Simulation summary

We ran r2SCAN+D3(BJ) on aluminum nitride (AlN) [P-6m2] and found that its volume per atom is 8.7 Å³ per atom. When AlN (P63mc) is measured, the volume is 10.43 Å³/atom (diffraction). When BaMnSb2 [I4/mmm] (-2.4% biaxial strain in the (100) plane) is calculated with CHGNet 0.3.0 (machine-learned potential), the ΔE vs. the undeformed cell is 4.477 meV/atom and the mean in-plane stress σ∥ (positive = tensile) is -0.979 GPa. When barium iron tantalate (Ba2FeTaO6) [P4/mmm] is calculated with PBEsol, the a-axis lattice constant is 3.980 angstrom, the c lattice constant is 8.278 angstrom, the density is 7.690 g/cm3, the average nearest-neighbour interatomic distance is 2.132 angstrom, the shortest Ta–neighbor distance in the first coordination shell is 1.968 angstrom and the maximum first-shell bond length around tantalum is 1.990 angstrom. When FeNi [Pm-3m] is calculated with LDA, the magnetic moment per atom is 1.74 μ_B/atom. When Fe0.5Ni0.5 (alloy, Fm-3m) is measured, the saturation moment per atom is 1.65 μB (magnetisation).